First-principles data

## Si2Se3 in P-31m
rev-vdW-DF2 results
average volume per atom: 22 Å3/atom

## NiSc in Pm-3m
HISS results
average volume per atom: 16 Å3/atom
lab value: volume 15.94 Å³/atom (diffraction)

## MgLa2Te4 in R-3m
r2SCAN+rVV10 results
average volume per atom: 36 Å3/atom

## titanium cobalt iridium silicide (TiCo2IrSi5) in P3m1, under biaxial strain of -0.5% in the (0001) plane
PBEsol results
average volume per atom: 14 Å3/atom

## beta-PbO, at 1 gigapascals
PET-OMAD-S+D3(BJ) (machine-learned potential) results
average volume per atom: 17 Å3/atom
lab value: PbO (Pbcm) at ambient pressure: volume 19.22 Å³/atom (diffraction)

## Pb2GeTe4 in P21/m
PBEsol results
average volume per atom: 32 Å3/atom

## intermetallic CaCuAuSn2 in Cm
PBEsol results
average volume per atom: 22 Å3/atom

## copper selenide (Cu6Se) in R-3m
PBEsol results
average volume per atom: 13 Å3/atom

## Na2IrF6 in P-31m
HSE06 results
average volume per atom: 14 Å3/atom

## Cd4Zn2S3Te3 in P3m1
r2SCAN results
average volume per atom: 28 Å3/atom

## pyrite-type PtBi2 in Pa-3
LAK results
average volume per atom: 28 Å3/atom
lab value: volume 25.09 Å³/atom (diffraction)

## intermetallic FePt2Mn6 in C2/m
PBEsol results
remark: not the ground state; doubtful
average volume per atom: 12 Å3/atom